First-principles data

r²SCAN+D3(BJ) gives monoclinic ordered MoS0.5SeTe0.5 [P21/m] a volume per atom of 22 Å³/atom.

LDA predicts that trigonal SiH [P-3m1] has a volume per atom of 15 Å³/atom. When it is measured, the volume is 17.15 Å³/atom (diffraction).

GGA-PBEsol predicts that trigonal InScMn2O6 [P-3m1] (no spin) has a volume per atom of 11 Å³/atom.

r²SCAN predicts that rhombohedral ordered Hf0.5Ti0.5N [R3m] has a volume per atom of 13 Å³/atom.

r²SCAN gives PbSrZr2O6 [P4/mmm] a volume per atom of 14 Å³/atom.

MACE-MPA-0 (machine-learned potential) gives rhombohedral AgMn4O8 [R-3m] (+1.6% uniaxial strain along [11-20]) a volume per atom of 14 Å³/atom.

PET-OMat-S (machine-learned potential) predicts that tetragonal CaMgTa2N4 [I-4m2] (-2.25% biaxial strain in the (001) plane) has a volume per atom of 11 Å³/atom.

GGA-PBEsol gives BaTiO3 [Amm2] (at 2.5 GPa) a volume per atom of 12 Å³/atom. As measured, BaTiO3 (Amm2) at ambient pressure has a volume of 12.87 Å³/atom (diffraction).

r²SCAN+rVV10 gives NbN [Fm-3m] a volume per atom of 11 Å³/atom. When NbN (Fm-3m) is measured, the volume is 10.50 Å³/atom (diffraction).

GFN1-xTB (tight binding) predicts that NbMoSe4 [P-6m2] (-2.4% biaxial strain in the (0001) plane) (remark: doubtful: it relaxed to a cell whose proportions differ from the given one's by over 8%) has a volume per atom of 18 Å³/atom.

WC predicts that orthorhombic chromium diantimonide [Pnn2] has a volume per atom of 23 Å³/atom. In experiments on CrSb2 (Pnnm), the volume is 22.59 Å³/atom (diffraction).

vdW-DF-cx predicts that vacancy-ordered double perovskite cesium tin(IV) chloride (+2.4% biaxial strain in the (001) plane) has a volume per atom of 32 Å³/atom. Experiment gives unstrained Cs2SnCl6 (Fm-3m) a volume of 30.78 Å³/atom (diffraction).